| Compound | Space group | Case | Functional | Remark | Result | measured |
|---|---|---|---|---|---|---|
| antifluorite dimagnesium germanide | - | tellurium dopant on a magnesium site, 1 out of 32 | HSE06 | - | computed maximum bandgap in the neighbourhood of the Fermi energy 0.534 eV; computed HOMO-LUMO gap 0.534 eV | undoped Mg2Ge (Fm-3m): band gap = 0.54 eV (polycrystal) |
| Al1 Ga2 N4 Sc1 | Pm | hafnium dopant on a scandium site, 1 out of 4 | HSE06 | doubtful: the moment doesn't fit the electron count, so bands are partly filled on this k-mesh | computed maximum bandgap in the neighbourhood of the Fermi energy 3.650 eV; computed HOMO-LUMO gap 0.000 eV; total magnetization of the cell 0.750 μB; largest single-site spin moment (m_max) 0.143 μB | - |
| Cd6STe5 | C222 | neutral S-on-Te antisite (site 1 of 3), 24-atom cell | B1WC | - | computed maximum bandgap in the neighbourhood of the Fermi energy 1.348 eV; computed HOMO-LUMO gap 1.348 eV | - |
| Cd7 Hg1 Se7 Te1 | Cm | neutral vacant selenium site (site 6 of 7), 32 atoms/cell | HLE16 | - | computed maximum bandgap in the neighbourhood of the Fermi energy 1.506 eV; computed HOMO-LUMO gap 1.506 eV | - |
| Al3 Ga4 N8 Sc1 | Cm | zinc dopant on a gallium site (site 4 of 4), 1 out of 8 | HSE06 | doubtful | computed maximum bandgap in the neighbourhood of the Fermi energy 3.065 eV; total magnetization of the cell 0.500 μB; largest single-site spin moment (m_max) 0.159 μB | - |
| Ba2 Hf3 O8 | C2/m | sulfur dopant on an oxygen site (site 1 of 3), 1 out of 16 | revPBE0 | - | computed maximum bandgap in the neighbourhood of the Fermi energy 6.043 eV; computed HOMO-LUMO gap 6.043 eV | - |
| Al1 Ga3 In2 Sb6 | Pm | - | HISS | - | computed maximum bandgap in the neighbourhood of the Fermi energy 0.780 eV; computed HOMO-LUMO gap 0.780 eV | - |
| Cu1 Na1 S1 | P6_3/mmc | neutral sodium on the copper site, 24 atoms/cell | PBEsol | - | computed maximum bandgap in the neighbourhood of the Fermi energy 0.394 eV; computed HOMO-LUMO gap 0.394 eV | - |
| ordered In0.25Al0.75N | Cmmm | cadmium dopant on an indium site, 1 out of 4 | HSE06 | doubtful: the k-mesh, or the interpolation on it, may be too coarse | computed maximum bandgap in the neighbourhood of the Fermi energy 3.214 eV; total magnetization of the cell 1 μB; largest single-site spin moment (m_max) 0.125 μB | - |
| As1 Ga2 In2 P3 | Fmm2 | - | r2SCAN | - | computed maximum bandgap in the neighbourhood of the Fermi energy 1.054 eV; computed HOMO-LUMO gap 1.054 eV | - |
| O3 Sn2 Zn1 | Pmn2_1 | - | HSE06 | - | computed maximum bandgap in the neighbourhood of the Fermi energy 1.612 eV; computed HOMO-LUMO gap 1.612 eV | - |
| Al3 As1 P2 | Pm | - | BLYP | - | computed maximum bandgap in the neighbourhood of the Fermi energy 1.570 eV; computed HOMO-LUMO gap 1.570 eV | - |
| Fr2Ag2HfSe4 | C2 | Hg substituting for Ag (site 1 of 2), 1 in 8 | DD-RSH-CAM | - | computed maximum bandgap in the neighbourhood of the Fermi energy 1.481 eV; computed HOMO-LUMO gap 0.915 eV; total magnetization of the cell 1 μB; largest single-site spin moment (m_max) 0.232 μB | - |
| pyrite-type GeN2 | - | sodium dopant on a germanium site, 1 out of 8 | vdW-DF-cx | - | computed maximum bandgap in the neighbourhood of the Fermi energy 1.747 eV; computed HOMO-LUMO gap 0.000 eV | - |
| Ba1 Mo6 Te6 | P-6 | neutral vacant tellurium site (site 1 of 2), 26 atoms/cell | HSE06 | - | computed maximum bandgap in the neighbourhood of the Fermi energy 0.292 eV; computed HOMO-LUMO gap 0.292 eV | - |
| PrZnSbO | P4/nmm | - | HSE06 | - | computed maximum bandgap in the neighbourhood of the Fermi energy 0.916 eV; computed HOMO-LUMO gap 0.916 eV; largest single-site spin moment (m_max) 1.884 μB | - |
| Cd2 Hg1 Mg3 Te6 | P3m1 | neutral vacant mercury site, 48 atoms/cell | PBEsol | - | computed maximum bandgap in the neighbourhood of the Fermi energy 0.908 eV; computed HOMO-LUMO gap 0.000 eV | - |
| 6H-zinc monosulfide | P6_3mc | tellurium dopant on a sulfur site (site 1 of 3), 1 out of 24 | rVV10 | - | computed maximum bandgap in the neighbourhood of the Fermi energy 1.476 eV; computed HOMO-LUMO gap 1.476 eV | undoped ZnS (6H, P63mc): band gap = 3.84 eV |
| Au1 Cs2 Cu1 Se2 | C2/m | - | DSH | - | computed maximum bandgap in the neighbourhood of the Fermi energy 3.682 eV; computed HOMO-LUMO gap 3.682 eV | - |
| breyite (monocalcium silicate) | - | - | HSE06 | - | computed maximum bandgap in the neighbourhood of the Fermi energy 6.554 eV; computed HOMO-LUMO gap 6.554 eV | - |
| As4 Ga7 P3 | Imm2 | - | LDA | - | computed maximum bandgap in the neighbourhood of the Fermi energy 0.830 eV; computed HOMO-LUMO gap 0.830 eV | - |
| Ag1 Cl7 Rb2 | C2/m | neutral vacant silver site, 40 atoms/cell | r2SCAN+rVV10 | - | computed maximum bandgap in the neighbourhood of the Fermi energy 0.906 eV; computed HOMO-LUMO gap 0.000 eV | - |
| Ca1 Cr1 F5 | C2/c | - | OFR2 | - | computed maximum bandgap in the neighbourhood of the Fermi energy 1.696 eV; computed HOMO-LUMO gap 1.696 eV | - |
| ordered GaAs0.5Sb0.5 | P3m1 | aluminum dopant on a gallium site (next to 4 Sb), 1 out of 16 | HSE06 | - | computed maximum bandgap in the neighbourhood of the Fermi energy 0.211 eV; computed HOMO-LUMO gap 0.211 eV | undoped GaAs0.5Sb0.5 (alloy, F-43m): band gap = 0.81 eV |